Formula & Space group & System & Functional & Remark & Result & experiment \\
\hline
Mg2Mo4NiRh5 & I4/mmm & +1% biaxial strain in the (001) plane & GAM & - & density of states within about 0.4 eV of the Fermi energy 0.747 states/eV per atom & - \\
ScTi$_2$B$_6$ & P6/mmm & at the lattice parameters of ScV$_2$B$_6$ & hybrid DFT (HSE06) & - & density of states within about 0.4 eV of the Fermi energy 0.148 states/eV per atom; G$_{VRH}$ 311.3 GPa; Young's modulus (Voigt–Reuss–Hill average) 704.1 GPa; C$_{11}$ 776.0 GPa; C$_{12}$ 81.25 GPa; C$_{13}$ 146.0 GPa & - \\
MnFe$_{11}$Co$_4$Pd$_2$Ni$_2$ & I4mm & - & DFT (PBEsol) & - & density of states within about 0.4 eV of the Fermi energy 0.998 states/eV per atom; DOS spin polarization near E$_F$ -32.66 %; largest local spin magnetic moment μ$_{spin}$ 2.913 Bohr magnetons & - \\
TaMo$_3$Se$_6$Te$_2$ & Cm & ε = +2% along [100], all other strain components zero & rev-vdW-DF2 & - & density of states within about 0.4 eV of the Fermi energy 0.391 states/eV per atom & - \\
Mo2WVSe5Te3 & Pm & at 3 GPa & r2SCAN+D3(BJ) & doubtful: the average over energy may be far from the value at the Fermi level itself, and can even change the other way & density of states within about 0.4 eV of the Fermi energy 0.366 states/eV per atom & - \\
TaV$_3$O$_8$ & R$\bar{3}$ & - & DFT (r2SCAN) & - & density of states within about 0.4 eV of the Fermi energy 0.352 states/eV per atom; DOS spin polarization near E$_F$ 99.95 %; G$_{VRH}$ 96.44 GPa; Young's modulus (Voigt–Reuss–Hill average) 258.3 GPa; C$_{11}$ 419.2 GPa; C$_{12}$ 199.7 GPa & - \\
Hf8NiAg3 & P4/mmm & - & DFT (r2SCAN) & - & density of states within about 0.4 eV of the Fermi energy 0.504 states/eV per atom & - \\
CTe2 & Ibam & at 6 GPa & EV93 & - & density of states within about 0.4 eV of the Fermi energy 0.405 states/eV per atom & - \\
CaAuAl & Pnma & - & rMS-RPBEl & - & density of states within about 0.4 eV of the Fermi energy 0.427 states/eV per atom & - \\
Fe$_6$Co$_3$PdNi$_2$ & P4/mmm & - & hybrid DFT (HSE06) & - & density of states within about 0.4 eV of the Fermi energy 0.276 states/eV per atom; DOS spin polarization near E$_F$ -23.22 %; largest local spin magnetic moment μ$_{spin}$ 3.370 Bohr magnetons & - \\
ordered Zr$_2$Al$_{0.5}$In$_{0.5}$ & Pmma & - & DFT (r2SCAN) & - & density of states within about 0.4 eV of the Fermi energy 0.916 states/eV per atom; relative energy vs. P$\bar{6}$m2 ordering -0.841 meV atom⁻¹ & - \\
CoAg$_2$Cu$_3$Sn$_6$ & P3m1 & - & v2-sregTM & - & density of states within about 0.4 eV of the Fermi energy 0.431 states/eV per atom & - \\
Mo3GaC2 & P63/mmc & - & OFR2 & - & density of states within about 0.4 eV of the Fermi energy 0.680 states/eV per atom & - \\
In$_2$Al$_4$N$_5$As & P3m1 & at the lattice parameters of Ga$_2$Al$_4$N$_5$As & DFT (r2SCAN) & - & density of states within about 0.4 eV of the Fermi energy 0.078 states/eV per atom & - \\
Ba6W3O14 & P3 & - & OFR2 & - & density of states within about 0.4 eV of the Fermi energy 0.591 states/eV per atom & - \\
Sn$_8$SiC$_7$ & P3m1 & at 2 GPa & rev-vdW-DF2 & - & density of states within about 0.4 eV of the Fermi energy 0.277 states/eV per atom & - \\
Pt$_9$AuSn$_2$ & P4/mmm & (001) plane strained biaxially by +3%, remaining dimensions unchanged & DFT (PBEsol) & - & density of states within about 0.4 eV of the Fermi energy 0.860 states/eV per atom; elastic strain energy 40.17 meV atom⁻¹; average in-plane normal stress (+ tensile, − compressive) 12.50 GPa & - \\
MnNi$_5$Cu$_6$ & Immm & at 6 GPa & DFT (PBEsol) & - & density of states within about 0.4 eV of the Fermi energy 0.984 states/eV per atom; DOS spin polarization near E$_F$ -13.15 %; largest local spin magnetic moment μ$_{spin}$ 3.303 Bohr magnetons & - \\
HfTi$_3$SiC$_2$ & Cmcm & - & vdW-DF3-opt2 & - & density of states within about 0.4 eV of the Fermi energy 0.482 states/eV per atom & - \\
AuIn$_2$ & Pnma & under biaxial strain of -2% in the (010) plane & DFT (r2SCAN) & - & density of states within about 0.4 eV of the Fermi energy 0.381 states/eV per atom; average in-plane normal stress (+ tensile, − compressive) -1.321 GPa & - \\
Ca$_2$Co$_2$Cu & Immm & collinear up-up-down state & DFT (PBEsol) & - & density of states within about 0.4 eV of the Fermi energy 1.024 states/eV per atom; DOS spin polarization near E$_F$ -12.23 %; largest local spin magnetic moment μ$_{spin}$ 0.979 Bohr magnetons; E − E(parallel-spin start) -7.137 meV per Co atom & - \\
Y$_5$Sn$_3$ & P6$_3$/mcm & - & DFT (PBEsol) & - & density of states within about 0.4 eV of the Fermi energy 0.701 states/eV per atom & - \\
L10 PtFe & P4/mmm & - & WC & not the ground state & density of states within about 0.4 eV of the Fermi energy 1.174 states/eV per atom; largest local spin magnetic moment μ$_{spin}$ 2.782 Bohr magnetons; magnetocrystalline anisotropy energy (positive for an easy axis) -1.479 meV atom⁻¹; MAE per unit volume (positive for easy-axis anisotropy) -17.55 MJ/m³; M$_{orb}$ for the most magnetic atomic species 0.088 Bohr magnetons & ordered moment = 2.8 μB (for Fe, by neutron diffraction, on a bulk sample); PtFe (L1_0, P4/mmm): magnetic anisotropy constant = 7 MJ/m³ (uniaxial) \\
Ta$_2$TiSiC$_4$ & P3m1 & 30% unlike-species pairs, P3m1 ordering & rSCAN & - & density of states within about 0.4 eV of the Fermi energy 0.334 states/eV per atom & - \\
W$_6$Cu$_7$ & R$\bar{3}$m & uniaxially strained by +3% along [1$\bar{1}$00] & hybrid DFT (HSE06) & - & density of states within about 0.4 eV of the Fermi energy 0.448 states/eV per atom & - \\
MgCu2ZnO4 & C2 & - & DFT (PBEsol) & - & density of states within about 0.4 eV of the Fermi energy 0.358 states/eV per atom; DOS spin polarization near E$_F$ -1.31 %; largest local spin magnetic moment μ$_{spin}$ 0.550 Bohr magnetons; E − E(Pmm2 order, 100% unlike pairs) 29.25 meV atom⁻¹ & - \\
Mo$_{12}$Co$_3$Ir & Fm$\bar{3}$ & - & DFT (r2SCAN) & - & density of states within about 0.4 eV of the Fermi energy 0.874 states/eV per atom; DOS spin polarization near E$_F$ -19.92 %; largest local spin magnetic moment μ$_{spin}$ 1.750 Bohr magnetons & - \\
NiCo5Ge3 & P63/mcm & at 6 GPa & DFT (r2SCAN) & - & density of states within about 0.4 eV of the Fermi energy 0.746 states/eV per atom; DOS spin polarization near E$_F$ -10.96 %; largest local spin magnetic moment μ$_{spin}$ 1.329 Bohr magnetons & - \\
Nb$_2$Co$_3$NiSi$_6$ & R3m & at the lattice parameters of V$_2$Co$_3$NiSi$_6$ & DFT (PBEsol) & - & density of states within about 0.4 eV of the Fermi energy 0.367 states/eV per atom & - \\
Nb$_3$VSe$_{10}$ & Pm & under biaxial strain of -1% in the (001) plane & DFT-LDA & - & density of states within about 0.4 eV of the Fermi energy 0.241 states/eV per atom & - \\
WPt6Ti5 & Cmmm & on the lattice of WRu6Ti5 & vdW-DF2 & - & density of states within about 0.4 eV of the Fermi energy 0.977 states/eV per atom & - \\
Ti3MoAl2 & Cmmm & +1.5% biaxial strain in the (100) plane & DFT (PBEsol) & - & density of states within about 0.4 eV of the Fermi energy 0.635 states/eV per atom; elastic strain energy 5.524 meV atom⁻¹; average in-plane normal stress (+ tensile, − compressive) 3.983 GPa & - \\